First-principles data

Calculations on cubic MgCuP (space group #216) with PET-OMAD-S (machine-learned potential) (remark: without LO-TO splitting) yield a top zone-centre optical mode of 331 1/cm. Calculations on orthorhombic Pd3Cu (space group #47) with rMS-RPBEl yield a V/N of 14.1 Å^3/atom. With SevenNet-0 (machine-learned potential), we obtain for tetragonal ZrAuRh (space group #107) a formation enthalpy of -0.67 eV per atom. With BEEF-vdW, we obtain for CdI2-type SiS2 ((0001) plane strained biaxially by +3%, remaining dimensions unchanged) (remark: without LO-TO splitting) a top zone-centre optical mode of 531 1/cm. In the lab, unstrained SiS2 (bulk chain structure of edge-sharing tetrahedra, Ibam) shows a highest zone-centre phonon of 630 cm⁻¹ (Raman). With PET-OMat-S (machine-learned potential), we obtain for trigonal Zn6S4SeTe (space group #156) a formation enthalpy of -0.70 eV per atom. Calculations on tetragonal YMn2Sn2 (space group #139) with PBEsol (remark: not the ground state; without LO-TO splitting) yield a top zone-centre optical mode of 247 1/cm. With r2SCAN+rVV10, we obtain for rhombohedral Ge2Sc2Se5 (space group #160) a formation enthalpy of -1.14 eV per atom. With SevenNet-l3i5 (machine-learned potential), we obtain for tetragonal Zn2PtAg (space group #123) a V/N of 15.3 Å^3/atom. With DD-r2SCANH, we obtain for monoclinic Na2LaBiS4 (space group #10) a theoretical band gap of 3.01 eV. With HSE06, we obtain for monoclinic ordered BeZnTe0.5Se1.5 (space group #6) a theoretical minimum direct band gap of 2.330 eV. Calculations on rhombohedral PtNi2Si4 (space group #166) (pressurized to 6 GPa) with PBEsol (remark: without LO-TO splitting) yield a top zone-centre optical mode of 405 1/cm. Calculations on monoclinic ordered Si0.5Ge0.25Sn0.25 (space group #8) (-1.5% axial strain along [010] at fixed cross-section) with HSE12s yield a theoretical minimum direct band gap of 0.676 eV. Calculations on orthorhombic CaZn2AlGa (space group #22) with optB86b-vdW yield a density of states within about 0.4 eV of the Fermi energy of 0.346 states/eV per atom. Calculations on ZrTiZn4 (space group F-43m) (+1.5% biaxial strain in the (001) plane) with PBEsol yield a net magnetization of 0.33 μB per atom. Calculations on ScInAl2N4 (space group C2/m) with mTASK yield a theoretical minimum direct band gap of 3.073 eV. Calculations on tetragonal Nb4Rh (space group #87) with PBEsol+DMFT yield a largest screened d-shell local moment in the paramagnetic phase of 0.094 μB, a largest instantaneous d-electron local moment of 1.735 μB and a quasiparticle mass enhancement of 1.114. With MACE-MPA-0 (machine-learned potential), we obtain for monoclinic CaInO2Br (space group #12) a G_VRH of 17.72 GPa, a Hill-averaged Young's modulus of 47.49 GPa, a νH of 0.340, an isotropic aggregate VP of 4.028 km/s, an isotropic aggregate VS of 1.983 km/s and a Debye temperature ΘD from the average sound velocity of 245.6 K. With HSE06, we obtain for orthorhombic RuP4 (space group #20) a theoretical band gap of 1.53 eV. When RuP4 (r, CdP4 type, P21/c) is measured, the band gap is 0.38 eV (powder, 300 to 500 K, thermal gap, twice the resistivity activation energy, resistivity vs temperature). Calculations on orthorhombic Ba2Bi3 (space group #71) (biaxially strained by +1% in the (001) plane) with r²SCAN yield a density of states within about 0.2 eV of the Fermi energy of 0.450 states/eV per atom, a strain energy Es of 2.024 meV/atom and a mean in-plane normal stress in the tension-positive convention of 0.790 GPa. Calculations on hexagonal Ti6HfAl (space group #187) (biaxially strained by +0.5% in the (0001) plane) with r2SCAN+SOC yield a density of states within about 0.2 eV of the Fermi energy of 0.822 states/eV per atom, a strain energy Es of 0.652 meV/atom and a mean in-plane normal stress in the tension-positive convention of 1.123 GPa. Calculations on hexagonal BaRh2Mg3 (space group #191) with MVS yield a density of states within about 0.2 eV of the Fermi energy of 0.379 states/eV per atom. With rMS-RPBEl, we obtain for cubic Si4GeC3 (space group #215) (biaxially strained by +1.6% in the (001) plane) a V/N of 13.1 Å^3/atom. Calculations on AlTe (space group Fm-3m) with r²SCAN yield a V/N of 24.9 Å^3/atom. Calculations on Ta5Zn (space group P-62m) with optB86b-vdW yield a density of states within about 0.2 eV of the Fermi energy of 1.347 states/eV per atom.